First-principles data

Task: estimate the PET-MAD-S 1.6 (machine-learned potential) result for chalcopyrite AgGaSe2 [No. 122].
Answer: volume 24.9 Å³ per atom
Experiment gives it a volume of 24.26 Å³/atom (diffraction).

Task: estimate the PBEsol result for Li3Co4Ni2Ge3 [No. 44].
Answer: volume 10.6 Å³ per atom

Task: estimate the PBEsol result for ScZrN2 [No. 166].
Answer: volume 11.5 Å³ per atom

Q: What does r²SCAN+SOC give for ScTi2N3 [P-3m1]?
A: The volume is 10.0 Å³ per atom.